DFT results

According to PET-OMat-S (machine-learned potential), B19 PtTi (+1.5% uniaxial strain along [001]) has a total energy per atom referenced to zero strain of 2.458 meV/atom and a longitudinal stress in uniaxial tension (+) or compression (−) of 3.332 GPa.
At the HSEsol level, HfAlNaO<sub>4</sub> (I-4) shows a cell volume per atom of 16.0 Å3/atom.
According to HSE06, Y4ScInN6 (Pm) has a crystal density of 6.054 g/cm^3, a nearest-neighbor distance averaged over all atoms of 2.343 Å, a unit-cell parameter a of 5.870 Å, a b-axis lattice constant of 3.387 Å, a c-axis lattice parameter of 8.268 Å and a lattice parameter β (conventional cell) of 90.42 degrees.
At the SOGGA11-X level, ordered Hg<sub>0.5</sub>Zn<sub>0.5</sub>Te (P-4m2) (-3% biaxial strain in the (001) plane) shows a computed bandgap energy of 2.52 eV.
According to HSE06+D3, Ga<sub>2</sub>Br<sub>4</sub>ICl (Cm) has a computed minimum direct band gap of 3.411 eV.
At the r²SCAN+SOC level, AgZr<sub>2</sub>Mg<sub>2</sub> (I4/mmm) shows a DOS within ~0.2 eV of E<sub>F</sub> of 0.585 states/eV per atom.
According to SCAN+rVV10, Sn<sub>2</sub>Ge<sub>2</sub>SSe<sub>3</sub> (R3m) (-1.5% uniaxial strain along [11-20]) (remark: doubtful: the gap is so narrow that the bands may be crossed or inverted) has a computed bandgap energy of 0.09 eV.
According to r2SCAN, AlLuMgO<sub>4</sub> (Imma) (+1% uniaxial strain along [010]) has a static dielectric constant of 12.4.
At the r2SCAN level, Sr<sub>3</sub>N<sub>2</sub> (strontium nitride) (P-3m1) (remark: without LO-TO splitting) shows a top zone-centre optical mode of 391 cm⁻¹.
At the HSE06 level, InNi<sub>9</sub>Sb<sub>2</sub> (P-3m1) shows a DOS within ~0.4 eV of E<sub>F</sub> of 0.332 states/eV per atom and an energy relative to the composition-weighted average of Ni<sub>3</sub>In and Ni<sub>3</sub>Sb in their Pm-3m forms of -0.659 meV/atom.
According to MACE-MPA-0 (machine-learned potential), GaTiO<sub>3</sub> (R-3) has a minimum optical phonon frequency ω<sub>min</sub> at the Γ point (imaginary modes negative) of 150.4 cm⁻¹.
At the PET-OMat-S (machine-learned potential) level, PtScF<sub>6</sub> (P-1) shows a minimum optical phonon frequency ω<sub>min</sub> at the Γ point (imaginary modes negative) of 90.32 cm⁻¹.
According to MACE-MPA-0 (machine-learned potential), GaAl<sub>2</sub>Mo<sub>3</sub>Sb<sub>3</sub> (Fmm2) has a bulk modulus of 156 GPa.
According to PBEsol, ZnFe<sub>2</sub>Y<sub>3</sub> (P4/mmm) (remark: doubtful: it relaxed to a cell whose proportions differ from the given one's by over 8%) has a cell volume per atom of 19.7 Å3/atom.
According to MS-B86bl, BaCaTe2 (P4/mmm) has a cell volume per atom of 39.8 Å3/atom.
At the r2SCAN level, Pt3Cu (I4/mmm) (on the lattice of Co3Cu) shows a DOS within ~0.2 eV of E<sub>F</sub> of 0.787 states/eV per atom and an average band velocity magnitude at E<sub>F</sub> of 3.860 10⁵ m/s.
According to HSE06, K2ZnTe2 (potassium zinc telluride) (Ibam) has a computed minimum direct band gap of 2.953 eV. In experiments on it, the band gap is 3.0 eV (powder, optical).
According to r²SCAN+D3(BJ)+SOC, Ti<sub>2</sub>TaHfN<sub>4</sub> (Pmm2) has a ΔH<sub>f</sub> of -1.74 eV/atom.
According to PBEsol0, ZnCdMgO<sub>3</sub> (P3m1) (at 15 GPa) has a computed bandgap energy of 2.71 eV.
At the r2SCAN level, WZnN<sub>2</sub> (P6<sub>3</sub>mc) shows a cell volume per atom of 10.6 Å3/atom.
According to r²SCANh, BiTlF<sub>4</sub> (R-3m) has a computed minimum direct band gap of 5.075 eV.
At the optB88-vdW level, RuIrW<sub>2</sub> (Cmmm) shows a ΔH<sub>f</sub> of -0.13 eV/atom.
According to vdW-DF-cx, In<sub>2</sub>YBa (P4/mmm) has a DOS within ~0.2 eV of E<sub>F</sub> of 0.698 states/eV per atom and an average band velocity magnitude at E<sub>F</sub> of 4.299 10⁵ m/s.
According to LDA, Au<sub>2</sub>Pd<sub>3</sub>Zr (Cmmm) has a DOS within ~0.2 eV of E<sub>F</sub> of 0.359 states/eV per atom.
At the HSE06 level, InSbV2O8 (P2) shows a minimum optical phonon frequency ω<sub>min</sub> at the Γ point (imaginary modes negative) of 26.94 cm⁻¹.
At the PET-OMAD-S (machine-learned potential) level, NiSb<sub>2</sub> (nickel diantimonide) (Pnnm) (remark: without LO-TO splitting) shows a top zone-centre optical mode of 242 cm⁻¹.
At the LDA level, IrCrTa<sub>2</sub> (P4/mmm) (-3.6% biaxial strain in the (001) plane) shows a cell volume per atom of 14.4 Å3/atom.
According to r2SCAN, tetragonal PbTiO3 (P4mm) (+1% uniaxial strain along [100]) (remark: doubtful: two programs disagree under PBEsol) has a c-axis lattice parameter of 4.425 Å and a min. O–1NN distance of 1.742 Å. In experiments on unstrained PbTiO3 (P4mm), a = 3.904, c = 4.157 Å (295 K, experimental ambient value quoted from Joseph et al.).
According to PET-OMat-S (machine-learned potential), ordered Hg<sub>0.2</sub>Zn<sub>0.8</sub>Te (R3m) has a ΔH<sub>f</sub> of -0.40 eV/atom.
According to r2SCAN, Ni<sub>2</sub>PtRu<sub>3</sub> (P3m1) has a cell volume per atom of 13.1 Å3/atom.
According to HSE06, FeSr<sub>2</sub>O<sub>2</sub>F<sub>2</sub> (I4/mmm) (-3.6% uniaxial strain along [110]) has a cell volume per atom of 14.6 Å3/atom.
At the MS1 level, AgNi<sub>3</sub>Ru<sub>2</sub> (P4/mmm) shows a ΔH<sub>f</sub> of 0.22 eV/atom.